At the DFT (r2SCAN) level, AlGa2Sc3N6 in Cm (+1.6% (100) biaxial strain) shows an electron effective mass of 0.32 m₀.
At the DFT (r2SCAN) level, NiPt2Ge2 in Amm2 shows an electronic DOS in a window of about ±0.2 eV centered on the Fermi energy of 0.399 states/eV per atom.
At the PET-MAD-S 1.6 (machine-learned potential) level, MoZrN2 in C2/m (+1.6% (001) biaxial strain, out-of-plane dimension fixed) shows a strain energy of 9.003 meV atom⁻¹ and a mean in-plane stress (negative in compression) of 7.690 GPa.
At the DFT (PBE) level, CuPtNiGa in F-43m shows a formation energy per atom of -0.3 eV atom⁻¹.
At the PET-OMAD-S (machine-learned potential) level, Zn2SnO4 in Pbam (+1% biaxial strain in the (001) plane) shows a strain energy of 1.772 meV atom⁻¹ and a mean in-plane stress (negative in compression) of 2.439 GPa.
At the vdW-DF-cx level, NaAg2 in Fd-3m shows a volume of 20 A^3/atom. When it is measured, the volume is 20.72 Å³/atom (diffraction).
At the RPBE level, L10 FePd shows a net spin moment of 1.7 Bohr magnetons per atom. In experiments on Fe0.5Pd0.5 (alloy, Fm-3m), the saturation moment per atom is 1.586 μB.
According to DFT (PBE), PbF2 in Fm-3m has a formation energy per atom of -2.4 eV atom⁻¹. In the lab, it shows a formation enthalpy of -161.6 kcal/mol (β, 298 K).